DFT results

| Formula | Symmetry | System | Functional | Volume per atom [Å3/atom] | lab value |
|---|---|---|---|---|---|
| 4H-Ge | - | (10-10) biaxial strain, ε = +2.25% | GGA-PBEsol | 23.8 | unstrained Ge (Fd-3m): volume = 22.64 Å³/atom (298 K, diffraction) |
| WMoS3Se | P3m1 | +3% strain applied along the [1-100] axis | rev-vdW-DF2 | 19.2 | - |
| Pb3ZrTi2O9 | Pmm2 | -1% biaxial strain in the (100) plane | r²SCAN | 13.4 | - |
| Al | - | -2% strain applied along the [111] axis | GGA-PBE | 16.4 | unstrained Al (Fm-3m): volume = 16.41 Å³/atom (diffraction) |
| Al3AsSb2 | P3m1 | - | GGA-PBE | 27.9 | - |
| MgSiO3 | Pbcn | (010) biaxial strain, ε = -1.5% | MACE-MPA-0 (machine-learned potential) | 11.0 | unstrained MgSiO3 (Pbcn): volume = 10.75 Å³/atom (diffraction) |
| ordered Al0.5Sc0.5N | C2/m | - | GGA-PBE | 10.1 | - |
| In4Sb3I3 | P2/m | (001) biaxial strain, ε = -1.5% | GGA-PBEsol | 32.4 | - |
| NbS2 | P-3m1 | - | DFT-LDA | 17.6 | - |
| ordered Ta0.25Nb0.75C | Cmmm | (001) biaxial strain, ε = -2% | GGA-PBE | 10.9 | - |
| rhombohedral BiFeO3 | R3c | -2% uniaxial strain along [0001] | MACE-MPA-0 (machine-learned potential) | 12.9 | unstrained BiFeO3 (R3c): volume = 12.46 Å³/atom (298 K, diffraction) |
| ScIn2GaN4 | P3m1 | - | PET-OMAD-S+D3(BJ) (machine-learned potential) | 13.9 | - |